compound & space group & system & observed & theory & remark & result \\
\hline
dibismuth tritelluride & R-3m & - & volume = 33.87 Å³/atom (diffraction) & PBE+D3(BJ) & - & cell volume per atom 33.6 Å^3/atom \\
ZrSe & P63/mmc & Hf substituting for Zr, 1 in 18 & - & r2SCAN meta-GGA & - & DOS within ~0.4 eV of EF 0.379 states/eV per atom \\
TiPBr & P3m1 & sheet, 5 layers & - & rVV10 & doubtful: the gap is so narrow that the bands may be crossed or inverted & calculated smallest direct gap 0.033 eV \\
Ga2AlInO6 & R3 & - & - & MACE-MPA-0 (machine-learned potential) & - & polycrystalline shear modulus in the Voigt-Reuss-Hill approximation 84.93 GPa; modulus of elasticity (Hill average) 220.7 GPa; highest Γ-point phonon frequency of the simulation cell 650.1 cm^-1; GaAlO3–GaInO3 mixing energy (R32 endmembers as reference) 6.294 meV per atom; isotropic Poisson ratio (VRH) 0.300; polycrystalline longitudinal elastic wave velocity vl 7.002 km/s \\